Computed values

According to OFR2, Ca₂HfNb₃Ir₄ [C222] has a density of states within about 0.2 eV of the Fermi level of 0.391 states/eV per atom. At the DFT (LDA) level, PtO [F4̄3m] shows a density of states within about 0.2 eV of the Fermi level of 1.489 states/eV per atom and a mean Fermi velocity of 2.993 10⁵ m/s. At the SCAN level, Nb₂Ru₃IrCo₂ [Pmm2] (at 15 GPa) shows a density of states within about 0.2 eV of the Fermi level of 0.827 states/eV per atom. At the DFT (LDA) level, MnCoGe [P63/mmc] (-2.25% uniaxial strain along [11-20]) shows a density of states within about 0.2 eV of the Fermi level of 0.740 states/eV per atom, a spin polarisation near the Fermi level of -10.72 % and a largest spin moment on one atom of 2.819 μB. Measurements on MnCoGe (hexagonal Ni2In-type, P63/mmc) find an ordered moment of 2.4 μB (for Mn, NMR). According to vdW-DF-cx, Mn₅Pb₂Al [I4/mmm] has a density of states within about 0.2 eV of the Fermi level of 0.942 states/eV per atom, a spin polarisation near the Fermi level of -26.19 % and a largest spin moment on one atom of 2.819 μB. According to MS1, Hf₂ReS₃Se₃ [Cm] has a density of states within about 0.2 eV of the Fermi level of 0.175 states/eV per atom. At the DFT-PBEsol level, Co₂AgCu₃Al₂ [R3m] shows a density of states within about 0.2 eV of the Fermi level of 0.727 states/eV per atom, a spin polarisation near the Fermi level of -28.92 % and a largest spin moment on one atom of 0.655 μB. At the DFT-PBEsol level, Mn2Al [I4/mmm] (+1% biaxial strain in the (110) plane) shows a density of states within about 0.2 eV of the Fermi level of 0.876 states/eV per atom, a mean Fermi velocity of 2.175 10⁵ m/s, an energy relative to the unstrained cell of 3.019 meV/atom and a mean in-plane stress, positive in tension of 4.259 GPa. At the WC level, IrPtAg2Al4 [P4mm] (+3% uniaxial strain along [100]) shows a density of states within about 0.2 eV of the Fermi level of 0.316 states/eV per atom. At the DFT-HSE06 level, Cu₂PbTe₃ [Imm2] shows a density of states within about 0.2 eV of the Fermi level of 0.107 states/eV per atom. According to DFT-HSE06, Pt4Cu3 [I4/mmm] (on the lattice of Au4Cu3) (remark: doubtful: it relaxed to a cell whose proportions differ from the given one's by over 8%) has a density of states within about 0.2 eV of the Fermi level of 0.537 states/eV per atom. At the DFT (LDA) level, ZrTaSiGe [Pmmm] shows a density of states within about 0.2 eV of the Fermi level of 0.509 states/eV per atom and a mean Fermi velocity of 5.801 10⁵ m/s. According to DFT-r2SCAN, TiAsTe4 [P2/m] (remark: doubtful: the k-mesh, or the interpolation on it, may be too coarse) has a density of states within about 0.2 eV of the Fermi level of 0.443 states/eV per atom. According to vdW-DF-cx, AlB2-type CrB2 [P6/mmm] has a density of states within about 0.2 eV of the Fermi level of 0.858 states/eV per atom, a mean Fermi velocity of 2.663 10⁵ m/s, a spin polarisation near the Fermi level of 57.79 % and a largest spin moment on one atom of 0.626 μB. In the lab, CrB2 (P6/mmm) shows an ordered moment of 0.5 μB (for Cr, in a cycloidal order, by neutron scattering, on a very thin sample). According to DFT-r2SCAN, hexagonal Ni₃Sn (uniaxial [112̄0] strain of +2%) has a density of states within about 0.2 eV of the Fermi level of 0.589 states/eV per atom, an energy relative to the unstrained cell of 3.074 meV/atom and a uniaxial stress, positive in tension of 3.894 GPa. At the DFT-r2SCAN level, In3Al2Sb5 [C2/m] shows a density of states within about 0.2 eV of the Fermi level of 0.546 states/eV per atom. At the DFT-r2SCAN level, Sc₃CoCd [P6₃/mmc] shows a density of states within about 0.2 eV of the Fermi level of 1.123 states/eV per atom. According to HISS+SOC, LuZr₄TiGe₄ [P4/m] has a density of states within about 0.2 eV of the Fermi level of 0.585 states/eV per atom. According to DFT-HSE06, MnFePtNi₅ [Amm2] (uniaxial [100] strain of +2%) has a density of states within about 0.2 eV of the Fermi level of 0.147 states/eV per atom, a spin polarisation near the Fermi level of 27.10 % and a largest spin moment on one atom of 3.935 μB. At the DFT-PBEsol level, LaPtPb₂Si [I4mm] (under uniaxial strain of +2.4% in the [110] direction, other dimensions fixed) shows a density of states within about 0.2 eV of the Fermi level of 0.321 states/eV per atom, an energy relative to the unstrained cell of 4.783 meV/atom and a uniaxial stress, positive in tension of 2.493 GPa. At the OFR2 level, NiAu₂CuIn₂ [P3m1] shows a density of states within about 0.2 eV of the Fermi level of 0.310 states/eV per atom. According to DFT-r2SCAN, W2Ti [Cmcm] has a density of states within about 0.2 eV of the Fermi level of 0.826 states/eV per atom. According to DFT-PBEsol, W₂NiAl₃ [R3̄m] has a density of states within about 0.2 eV of the Fermi level of 0.429 states/eV per atom. At the DFT-r2SCAN level, La₂Cu₂Au₃ [C2/m] (at 3 GPa) shows a density of states within about 0.2 eV of the Fermi level of 0.557 states/eV per atom.